Computed values

| Compound | Symmetry | Case | Functional | Remark | net magnetic moment μ [μB per atom] | measured |
|---|---|---|---|---|---|---|
| SrRuO3 | I4/mcm | -2% uniaxial strain along [001] | mBEEF | - | 0.40 | SrRuO3 (Pnma): net moment = 0.324 μB/atom (roughly, extrapolated to 0 K, by SQUID magnetometry, on a single crystal) |
| Cd₃Cu₂ZnO₆ | C2, no. 5 | - | PBEsol+SOC | - | 0.14 | - |
| TiReS₃Se | P3m1, no. 156 | - | HLE17 | doubtful: the run may have ended in a false, metastable or unconverged electronic or spin state | 0.06 | - |
| Mn₂CoMoO₆ | R3, no. 146 | - | optB88-vdW | doubtful | 0.50 | - |
| L10 NiFe | - | +0.5% biaxial strain in the (110) plane | DFT-PBEsol | - | 1.60 | unstrained NiFe (alloy, Fm-3m): saturation moment per atom = 1.64 μB (magnetic induction) |
| RuNi4 | R-3m | - | PBEsol+SOC | doubtful | 0.38 | - |
| α-chromium sesquioxide | - | - | AM05 | not the ground state | 1.20 | - |
| MnCN₂ (manganese(II) carbodiimide) | P6̄m2, no. 187 | - | DFT-r2SCAN | - | 0.00 | - |
| CrRh₂Sn | I4/mmm, no. 139 | - | revTPSS | - | 0.00 | - |
| La₂Co₄Ge₃As | Amm2, no. 38 | - | DFT-r2SCAN | - | 0.37 | - |
| Hf₂CrN | Immm, no. 71 | on the lattice of Hf2TiN | MN15-L | - | 0.50 | - |
| Mn₂FeIn | F4̄3m, no. 216 | - | DFT-r2SCAN | not the ground state | 2.55 | - |
| Cd₄MnSe₂Te₃ | Imm2, no. 44 | - | DFT-PBEsol | not the ground state | 0.50 | - |
| Ag₂MnSiS₃Se | Cm, no. 8 | - | DSH | - | 0.62 | - |
| MoRhNi | P6₃/mmc, no. 194 | on the lattice of TaRhNi | DFT-HSE06 | - | 0.53 | - |
| Sc₂CoIn | Cmmm, no. 65 | - | DFT-HSE06 | doubtful: it relaxed to a cell whose proportions differ from the given one's by over 8% | 0.32 | - |
| VWS₃Se | P3m1, no. 156 | on the lattice of TaWS3Se | DFT (LDA) | - | 0.09 | - |
| FeN4 | P-1 | - | TM | - | 0.00 | - |
| L10 MnPd | - | - | rSCAN | - | 0.00 | - |
| MnFe7N2 | I4/mmm | - | DFT-HSE06 | - | 2.35 | - |
| NiCu | Pm3̄m, no. 221 | on the lattice of PdCu | DFT (LDA) | - | 0.09 | - |
| CuMnAs | P4/nmm | - | PBEsol+SOC | not the ground state | 0.93 | - |
| Co3RhFe2Ga2 | Fmmm | - | DFT-r2SCAN | - | 1.26 | - |
| CoAu5 | Cmmm | - | AM05 | not the ground state; doubtful: it relaxed to a cell whose proportions differ from the given one's by over 8% | 0.28 | - |